Formula	Symmetry	System	Theory	Result	expt.
AcBiSe	I4/mmm	-	r2SCAN+rVV10	mass density 9.02 g/cc; energy relative to competing phases -85 meV/atom; E_coh 4.72 eV atom⁻¹; electronic density of states at the Fermi level N(EF) 0.08 per eV per atom	-
V3C2	Cmcm	N interstitial defect	r2SCAN	change in total magnetic moment of the cell on adding one N atom 0.00 μ_B	-
CaO3	Aea2	-	r2SCAN	ΔEf -1.54 eV atom⁻¹	-
Zn3Te2Se	Cc	(010) surface	r2SCAN	surface energy 0.34 J m⁻²	-
lutetium dodecaboride(110) surface	Fm-3m	-	r2SCAN	vacuum work function 3.71 eV	LuB12 (phase not stated): work function = 4.3 eV (compact sample, effective value at 1900 K, thermionic emission)
Ti3O4	I4/mmm	-	PBEsol	shear modulus 128 GPa; Young's modulus E 326 GPa	-
Y4Rh7As6	Im-3m	(100) surface	r2SCAN	surface energy 1.59 J m⁻²	-
denningite-type MnTe2O5	-	-	r2SCAN+U	bulk modulus B0 54 GPa	-
Ba5Al2Sb6	Pbam	-	r2SCAN+rVV10	ΔEf -1.02 eV atom⁻¹	-
Sc4TiN5	C2/m	-	r2SCAN, harmonic	lowest Γ-point optical phonon frequency (r2SCAN, negative if imaginary) 195 cm^-1; frequency of the top phonon branch at Γ at the r2SCAN level, ignoring LO-TO splitting 620 cm^-1; lowest r2SCAN phonon frequency at zone-boundary points q = G/2 (negative if imaginary) 136 cm^-1; phonon ω_min (r2SCAN, negative if imaginary, else 0) 0 cm^-1; ω_max (r2SCAN) 654 cm^-1; centre of gravity of the r²SCAN vibrational density of states 390 cm^-1	-
LuY7Ni4F32	Cm	-	r2SCAN+U	shear modulus 41 GPa; Young's modulus E 105 GPa	-
Ru2IrO6(11-21) surface	P321	-	r2SCAN	surface energy 1.48 J m⁻²	-
Sr4BiTaV6O22	P1	-	HSE06	theoretical minimum direct band gap 1.66 eV	-
LaCo3Ga2	P6/mmm	-	r2SCAN	average formation energy E_f for a vacancy set 0.73 eV	-
ScTi2Al5	I4/mmm	Ni interstitial defect	revTPSS	binding energy Eb of one inserted Ni atom 0.10 eV; excess volume of the cell with one added Ni atom over the pristine cell 12.3 Å³; change in total magnetic moment of the cell on adding one Ni atom 0.00 μ_B	-
La2SnO	I-42d	-	r2SCAN+rVV10	mass density 6.29 g/cc; energy relative to competing phases 201 meV/atom; E_coh 5.59 eV atom⁻¹	-
Ni2ZrGe	Pnma	-	r2SCAN	ΔEf -0.60 eV atom⁻¹	-
half-Heusler MnNiSb	F-43m	-	r2SCAN	shear modulus 57 GPa; Young's modulus E 145 GPa	-
YB4	P4/mbm	(111) surface	r2SCAN	surface energy 2.09 J m⁻²	-
Sr2IrZn	R3m	-	r2SCAN+rVV10	bulk modulus B0 28 GPa	-
AgMg3Se4	Pm-3m	-	r2SCAN+rVV10	total magnetic moment per atom 0.00 μB per atom	-
epsilon-Bi2O3	Pccn	-	r2SCANh	V/N 18.1 Å^3/atom	volume = 17.62 Å³/atom (293 K, diffraction)
9R-barium metasilicate	-	C interstitial defect	r2SCAN, against HSE06's band edges	donor ionization energy 2.28 eV; acceptor ionization energy ΔEA from the valence band edge 3.10 eV; ionisation energy of the defect's deepest level with respect to the closer band edge 2.28 eV	-
Zr3TlS(131) surface	Cmcm	-	r2SCAN	surface energy 1.36 J m⁻²	-